Cu$_{2}$SiSe$_{3}$ (Cmc2$_{1}$) was studied in GGA-PBEsol, where its electron band mass equals 0.08 m_0.
In the lab, GaSe (P-6m2) shows a band gap of 2.0 eV (300 K). Within PBEsol+SOC, ε-GaSe is found to have a calculated width of the largest electronic gap close to E$_{F}$ of 0.808 eV and a calculated E$_{gap}$ (HOMO-LUMO) of 0.808 eV.
A neutral Pd vacancy (site 4 of 5) in ScPd$_{14}$Ag (P4/mmm) (periodic cell with 32 atoms) was studied in HSE, where its density of electronic states g(E) within roughly 0.4 eV on either side of the Fermi level equals 0.754 states/eV per atom.
Within GGA-PBEsol, a (100)-oriented FrNa$_{2}$AsS$_{4}$ surface (I$\bar{4}$2m) (t$_{film}$ = 3.6 Å) is found to have a calculated direct gap E$_{g}$,dir of 2.120 eV.
Within HSE, a neutral Zn vacancy (site 2 of 4) in Mg$_{3}$Zn$_{8}$Ga (Cm) (supercell size: 36 atoms, reference: pure elements) (remark: doubtful: it includes the strain energy of another functional's geometry) is found to have a defect formation energy of 0.17 eV.
Within HSE, the (110) surface of K2Pt (Fm-3m) (10.6 Å film) is found to have an electron affinity of 1.76 eV.
Within GGA-PBEsol, a neutral S-on-Cr antisite in Cr$_{2}$AgS$_{4}$ (I4$_{1}$/amd) (supercell size: 28 atoms, reference: pure elements) is found to have a defect formation energy of 2.59 eV.
A neutral Mg vacancy (next to 1 In, 7 Mg and 5 Zn) in Mg$_{3}$ZnIn (C2/m) (supercell size: 30 atoms, reference: pure elements) was studied in GGA-PBEsol, where its defect formation energy equals 0.66 eV.
Within MACE-MPA-0 (machine-learned potential), Mg$_{3}$La$_{2}$Pd$_{2}$ (C2/m) (remark: without LO-TO splitting) is found to have an ω$_{max}$(Γ) of 231 1/cm.
Within r²SCAN, a neutral C-on-N antisite (site 3 of 3) in Zr4CN3 (P-1) (32-atom cell) is found to have a density of electronic states g(E) within roughly 0.4 eV on either side of the Fermi level of 0.268 states/eV per atom.
Within GGA-PBEsol, a neutral Ca vacancy (site 1 of 2) in Ca3Mg4La (P4/mmm) (32-atom cell, from the pure elements) is found to have a defect formation energy of 1.36 eV.
A Pd-for-Ni substitution in L12 PtNi$_{3}$ (Pm$\bar{3}$m) (1 in every 24 substituted) was studied in GGA-PBEsol, where its substitutional energy equals 0.26 eV.